Calculated properties

monoclinic TlScCl2F4 [C2/m, #12] by DFT-LDA -> calculated minimum direct band gap 1.901 eV
Sr2Ni2Ru2Si3Ge [C2] by r2SCAN meta-GGA -> minimum optical phonon frequency ω_min at the Γ point (imaginary modes negative) 116.8 cm-1
tetragonal Ba2HfSe4 [I4/mmm, #139] by SevenNet-l3i5 (machine-learned potential) -> formation energy per atom -1.76 eV atom⁻¹
orthorhombic PbZn4Te5 [Imm2, #44] by PET-OMAD-S (machine-learned potential) (remark: without LO-TO splitting) -> top zone-centre optical mode 189 cm-1
tetragonal VSbO5 [P4/nmm, #129] by vdW-DF2 -> calculated minimum direct band gap 1.366 eV
trigonal MgHgZn2Te4 [P3m1, #156] by PET-OMat-S (machine-learned potential) -> Hill-averaged shear modulus G_H 16.13 GPa, Young's modulus (Voigt–Reuss–Hill average) 42.25 GPa, C11 59.02 GPa, C12 29.58 GPa, C13 20.36 GPa, C33 74.74 GPa
tetragonal Ca2AuPd [P4/mmm, #123] by HSE06 hybrid DFT -> electronic density of states near the Fermi level (within about 0.2 eV) 0.316 states/eV per atom, Fermi-surface average of v_F 8.608 10⁵ m/s, Hill-averaged shear modulus G_H 24.92 GPa, Young's modulus (Voigt–Reuss–Hill average) 64.46 GPa, C11 84.86 GPa, C12 33.37 GPa
Fe6Co3Si2Ge [C2/m] by GGA-PBEsol (remark: doubtful: it relaxed to a cell whose proportions differ from the given one's by over 8%) -> electronic density of states near the Fermi level (within about 0.4 eV) 0.974 states/eV per atom, spin polarisation of the electronic states near the Fermi level -41.81 %, maximum phonon frequency at Γ (simulation cell) 353.5 cm-1, maximum local spin moment 2.163 Bohr magnetons, mixing energy relative to Fe2CoGe and Fe2CoSi in the P4/mmm structure 2.508 meV atom⁻¹
ZrCuGaAl [Pmmm] by GGA-PBEsol -> isotropic aggregate V_S 3.370 km/s, θ_D^el 443.6 K
tetragonal Ga7PSb6 [I-4m2, #119] by M06-2X -> calculated minimum direct band gap 3.051 eV
HfTi2Ru3Al6 [Imm2] by HSE06 hybrid DFT -> calculated E_g 0.71 eV
trigonal FeMoAl [P-3m1, #164] by DFT-LDA (remark: not the ground state; doubtful: it includes the strain energy of another functional's geometry) -> formation energy per atom -0.06 eV atom⁻¹
monoclinic Mo2W2Se7S [Cm, #8] by HSE06+D3(BJ) -> calculated E_g 1.15 eV
rhombohedral Ca2Pd3Ge [R-3m, #166] by r2SCAN meta-GGA -> calculated E_g 0.00 eV
α-gallium mononitride, +2% biaxial strain in the (11-20) plane by AM05 -> V/N 11.7 Å^3/atom; vs expt.: unstrained GaN (P63mc): volume 11.52 Å³/atom (diffraction)
tetragonal CsCaH2F [P4/mmm, #123] by optB88-vdW -> V/N 19.0 Å^3/atom
orthorhombic Mg2CdZnTe4 [Amm2, #38] by PET-OMAD-S (machine-learned potential) -> minimum optical phonon frequency ω_min at the Γ point (imaginary modes negative) 27.29 cm-1
2H-stannic sulfide [P-3m1, #164], +2.4% uniaxial strain along [11-20], other dimensions held by DFT-LDA -> calculated minimum direct band gap 1.445 eV; vs expt.: unstrained SnS2 (P-3m1): smallest direct gap 2.88 eV (optical measurement)
orthorhombic ordered Ge0.75Si0.25 [Pmma, #51], -1.5% biaxial strain in the (010) plane by GFN1-xTB (tight binding) (remark: without LO-TO splitting) -> top zone-centre optical mode 337 cm-1
Cd3ZnTe4 [Amm2], +1.5% uniaxial strain along [100] by HSE06 hybrid DFT -> calculated minimum direct band gap 1.534 eV, energy difference ΔE with respect to the unstrained lattice 1.042 meV atom⁻¹, σ_uniaxial (tensile > 0) 0.659 GPa
orthorhombic In3AlP2N2 [Cmm2, #35] by DFT-LDA -> electronic density of states near the Fermi level (within about 0.2 eV) 0.093 states/eV per atom
monoclinic Ga4Al2AsP5 [Cm, #8] by HISS (remark: doubtful: it includes the strain energy of another functional's geometry) -> mixing energy relative to Ga2AlP3 and Ga2AlAs3 in the Cmc21 structure 6.094 meV atom⁻¹
LuSbO4 [I41/a] by r2SCAN meta-GGA -> minimum optical phonon frequency ω_min at the Γ point (imaginary modes negative) 67.17 cm-1
Ru3CuAl2 [P3m1], on the lattice of Ag3CuAl2 by r²SCAN+SOC -> electronic density of states near the Fermi level (within about 0.2 eV) 0.907 states/eV per atom